Computed values

formula & symmetry & system & expt. & functional & remark & result \\
\hline
V6Cr5In & Immm & - & - & SevenNet-l3i5 (machine-learned potential) & - & formation energy from the elements 0.00 eV per atom \\
Ni$_{4}$Zn & - & slab model of the (110) surface, about 12 Å thick ({210} on the underlying cubic axes), with Co for the outermost Ni & - & HISS & - & magnetization M 0.86 Bohr magnetons per atom \\
SSe$_{6}$Zn$_{7}$ & Imm2 & neutral antisite S on the Se sublattice (SSe) (site 2 of 3), 28-atom cell & - & HSE06 & - & calculated widest gap in the density of states around E$_{F}$ 2.475 eV; calculated E$_{LUMO}$ − E$_{HOMO}$ 2.475 eV \\
LaO$_{3}$Yb(100) surface & Pnma & 9.0 Å film & - & PBEsol & - & surface energy 1.06 J/m2 \\
Ca2Ir4Ga3Sn & P-4m2 & neutral Sn-on-Ir antisite (site 2 of 3), 30-atom cell & - & AM05 & - & near-Fermi-level density of states (DOS, window half-width ≈ 0.4 eV) 0.442 states/eV per atom \\
ordered Sr$_{2.5}$Ca$_{0.5}$Sn$_{5}$ & Amm2 & - & - & LDA & - & near-Fermi-level density of states (DOS, window half-width ≈ 0.4 eV) 0.414 states/eV per atom \\
Mn3GeC & R-3m & Pb substituting for Ge, 1 in 7 & - & PBEsol & - & substitution energy E$_{sub}$ 1.58 eV \\
HfZr3CN3 & P4mm & W substituting for Zr (next to 6 N), 1 in 12 & - & r2SCAN+SOC & - & substitution energy E$_{sub}$ 4.30 eV \\
Hf4RhPd & Cmmm & (100) surface, 9.2 Å film & - & HSE06 & - & calculated E$_{gap}$ 0.00 eV \\
LaPS & Pnma & - & - & GAM & - & calculated widest gap in the density of states around E$_{F}$ 0.528 eV; calculated E$_{LUMO}$ − E$_{HOMO}$ 0.528 eV \\
ordered ZrIn$_{0.5}$Al$_{0.5}$ & I4/mmm & Cd substitutional on Al (CdAl), 1 in 8 & - & MS0 & doubtful: it includes the strain energy of another functional's geometry & substitution energy E$_{sub}$ 0.45 eV \\
C$_{2}$FKO$_{6}$Pb$_{2}$ & P6$_{3}$/mmc & 2D sheet, 1 layer & bulk C2FKO6Pb2 (P63/mmc): band gap 3.9 eV (UV-vis absorption edge) & HSE06+D3 & - & calculated E$_{gap}$ 4.44 eV \\
L12 Mn3Ge & Pm-3m & Sn substituting for Mn, 1 in 24 & - & r2SCAN & - & length of lattice vector a 3.824 Å; mean dopant-site bond length (CN = 12) 2.782 Å; relative change in mean atomic volume 3.117 % \\
Al$_{4}$Ru$_{5}$Ta & P4/mmm & neutral antisite Ru on the Ta sublattice (RuTa), 40-atom cell & - & r2SCAN & - & mean outward relaxation of the nearest neighbours around the defect 0.011 Å; largest host-atom relaxation distance 0.020 Å \\
bcc Ta & - & - & bulk modulus 196.3 GPa (bcc, polycrystal, 298 K) & PET-MAD-S 1.6 (machine-learned potential) & - & B$_{0}$ 136 GPa \\
ordered InAs$_{0.25}$P$_{0.25}$Sb$_{0.5}$ & I$\bar{4}$ & - & - & GAM & - & formation energy from the elements -0.05 eV per atom \\
AlC$_{2}$RuZr$_{4}$ & P$\bar{6}$m2 & - & - & LDA & doubtful: it includes the strain energy of another functional's geometry & formation energy from the elements -0.61 eV per atom \\
S$_{5}$Sc$_{6}$ & C2/m & - & - & r2SCAN & - & atomic volume 18.7 Å3/atom \\
CaO$_{2}$Zn & P3$_{1}$21 & - & - & PBEsol & doubtful & directional harmonic mean hole mass ⟨1/m$_{h}$*⟩⁻¹ 3.494 m₀ \\
ordered Ba$_{0.5}$Sr$_{0.5}$SeO$_{4}$ & R$\bar{3}$ & - & - & PBEsol & - & B$_{0}$ 44 GPa \\
HgKSe & C2/m & - & - & r2SCAN & - & smallest interatomic separation 2.738 Å \\
In2Ga3Al3P8 & Pm & neutral Ga-on-In antisite (site 1 of 2), 32-atom cell, from the pure elements & - & r2SCAN & - & E$_{f}$ -0.33 eV \\
HfMn$_{2}$O$_{8}$W(010) surface & Cmmm & 3.5 Å film & - & HSE06 & not the ground state & surface energy 0.42 J/m2 \\
Au$_{2}$Cu$_{3}$ & P4/m & Ni substitutional on Au (NiAu), 1 in 12 & - & r2SCAN+rVV10 & doubtful: it includes the strain energy of another functional's geometry & substitution energy E$_{sub}$ 0.32 eV \\
Al$_{4}$InSr$_{2}$Zn$_{3}$ & C222 & Li substitutional on Zn (LiZn) (4-fold site), 1 in 9 & - & r2SCAN+rVV10 & doubtful: it includes the strain energy of another functional's geometry & substitution energy E$_{sub}$ -0.07 eV \\
ZnCu2Al2Te6 & P1 & - & - & PET-OMat-S (machine-learned potential) & - & polycrystalline transverse sound velocity 1.453 km/s; θ$_{D}$^el 157.5 K \\
Zr2Co2Al & Immm & neutral Zr vacancy, 30-atom cell, from the pure elements & - & r2SCAN+rVV10+SOC & doubtful: it includes the strain energy of another functional's geometry & E$_{f}$ 3.66 eV \\
Cs$_{2}$Se(010) surface & Fdd2 & 9.6 Å film & - & PBEsol & - & ionization energy 2.66 eV \\
H$_{3}$NaO$_{2}$ & Pbca & neutral H vacancy defect (VH) (site 3 of 3), 48-atom cell & - & r2SCAN-L & doubtful: differences from other cells or methods may come from unequal k-meshes, smearings or other settings & maximum atom-resolved spin moment 0.468 μB \\
BaPd6Si4 & P-6m2 & In substituting for Si (8-fold site), 1 in 12 & - & optB88-vdW & - & near-Fermi-level density of states (DOS, window half-width ≈ 0.4 eV) 0.411 states/eV per atom \\
Ag$_{8}$In(100) surface & I4/mmm & 4.3 Å film & - & r2SCAN & doubtful & WF 4.16 eV \\
Ag$_{2}$CuSe$_{4}$Sn & I$\bar{4}$ & Au substitutional on Cu (AuCu), 1 in 4 & - & PBEsol & - & substitution energy E$_{sub}$ 0.62 eV \\